Simulation summary

According to DFT-r2SCAN, Zn11VO12 [R3] (remark: the magnetic order is undecided) has a largest atom-resolved magnetic moment of 1.49 μ_B, a spontaneous magnetization of 0.08 T, an abs(P(EF)) of 9 % and an energy advantage of parallel spin alignment over the best alternative arrangement of 1 meV per magnetic atom.

At the DFT-r2SCAN level, Ta3Co2Hg2 [I4/mmm] shows a mean atomic volume of 16.8 A^3/atom.

At the r2SCAN+rVV10 level, a (0001)-oriented surface of Pr2CI2 [P-3m1] (remark: 4f levels left out) shows an ionization potential of 5.66 eV.

According to DFT-r2SCAN, Y2Sc2HfN5 [R-3m] has a calculated energy band gap of 0.00 eV.

At the DFT-r2SCAN level, La2Cu9Ti8Ru4O36 [Immm] shows an elastic shear modulus of 100 GPa and a Young's modulus of 262 GPa.

At the DFT-r2SCAN level, chalcopyrite LiInSe2 [I-42d] shows a formation energy of -1.05 eV atom⁻¹.

At the r2SCAN+rVV10 level, CsPtAu2Ga4 [P4/mmm] shows a density of 9.07 g/cm^3, a formation energy with respect to competing phases of 88 meV per atom, a cohesive energy Ec of 3.68 eV atom⁻¹ and an electronic density of states at the Fermi level N(EF) of 0.36 per eV per atom.

According to r2SCAN+rVV10, a (010)-oriented surface of CdBeTe2 [Pca21] has a surface energy of 0.42 J/m2.

According to DFT-HSE06, Zn6Ti13O32 [P2/m] has a mean atomic volume of 10.8 A^3/atom.

At the DFT-r2SCAN level, silver(II) fluoride (AgF2) [Cmc21] (remark: the magnetic order is undecided) shows a net spin moment of 0.33 Bohr magnetons per atom.

According to DFT-r2SCAN, a (112)-oriented surface of Li2Ga2TiGeO8 [P2221] has a surface energy of 1.39 J/m2.

According to DFT-r2SCAN, Mg2NiRhAs2 [P-4m2] has a net spin moment of 0.00 Bohr magnetons per atom.

According to DFT-r2SCAN, Ta8C7 [P-3m1] has a compression modulus of 320 GPa.

According to DFT-r2SCAN, a (100)-oriented surface of SnNbO3F [Pna21] has a surface energy of 0.48 J/m2.

At the DD-RSH-CAM with spin-orbit coupling level, Be2GaGeSiN5 [C222] shows a calculated energy band gap of 5.35 eV.

According to DFT-HSE06, Mg3MnO5 [C2/m] has a calculated energy band gap of 4.07 eV.

At the DFT-r2SCAN level, Ti3PbC2 [P63/mmc] shows a density of 7.58 g/cm^3, a cohesive energy Ec of 6.16 eV atom⁻¹ and an electronic density of states at the Fermi level N(EF) of 0.343 per eV per atom.

According to DFT-HSE06, Zn9In14Te6Se24 [C2] has a calculated energy band gap of 1.39 eV.

According to r2SCAN+U, Li2MnSnO4 [P4122] has a largest atom-resolved magnetic moment of 4.19 μ_B, a spontaneous magnetization of 0.00 T and an energy advantage of parallel spin alignment over the best alternative arrangement of -30 meV per magnetic atom.

At the DFT-r2SCAN level, a (001)-oriented surface of PbZn4SnO4 [P1] (remark: on the ZnO side of (001), with the saddle 0.39 eV below the gas) shows an activation barrier Ea for dissociative adsorption of H2O(g) calculated with the r2SCAN functional of 0.00 eV.

At the r2SCAN0 level, Ba16HgHf3O24 [P-1] shows a mean atomic volume of 18.2 A^3/atom.

At the DFT-r2SCAN level, Nb4MoC5 [I4/m] shows a mean atomic volume of 11.1 A^3/atom.

According to PET-MAD, on structures that it relaxed and DFT didn't, a (11-20)-oriented surface of Y2MgO2Se2 [R-3m] (remark: on (11−20), next to O and Y) has a dissociative adsorption barrier of gas-phase H2 (MLIP, on MLIP-relaxed structures) of 0.54 eV, a H2 dissociation barrier from the adsorbed state, with energies and relaxed structures from a machine-learned interatomic potential of 0.70 eV and a transition-state energy for H2 dissociation (MLIP energies and geometries) of 0.54 eV.

According to DFT-HSE06, YZn3P3 [P63/mmc] has a calculated energy band gap of 0.80 eV.

According to DFT-r2SCAN, MgGaAl2 [P4/mmm] has a formation energy of -0.01 eV atom⁻¹.

At the DFT-r2SCAN level, Ni3SiH [P4/mbm] shows a net spin moment of 0.00 Bohr magnetons per atom.

According to DFT-r2SCAN, BaCu4Si [P-6m2] has a mean atomic volume of 17.0 A^3/atom.

According to r2SCAN, from the Fermi surface, Sc4Fe3Co5 [P-6m2] has a mean intraband plasma frequency of 2.94 eV.

According to r2SCAN+rVV10, ordered MgSn0.5Si0.5As2 [I-4] has a Wulff shape elongation of 1, a flatness of the crystal's equilibrium form of 1.05, a fraction of the Wulff shape covered by the predominant {hkl} family of 35 %, a weighted surface energy γ̄ (Wulff shape) of 0.84 J/m2, a formation energy of a 5-nanometer particle of -0.235 eV atom⁻¹ and a degree of sphericity of the equilibrium crystal habit of 0.94.

At the r2SCAN+rVV10 level, LiGe10MoTe8Se4 [P3m1] shows a formation energy of -0.16 eV atom⁻¹.

According to DFT-r2SCAN, copper diselenide (CuSe2) [Pnnm] has a mean atomic volume of 19.5 A^3/atom. Measurements on CuSe2 (Pnnm) find a volume of 19.43 Å³/atom (diffraction).

According to DFT-r2SCAN, a (100)-oriented surface of GdAl2 [Fd-3m] has a surface energy of 1.42 J/m2.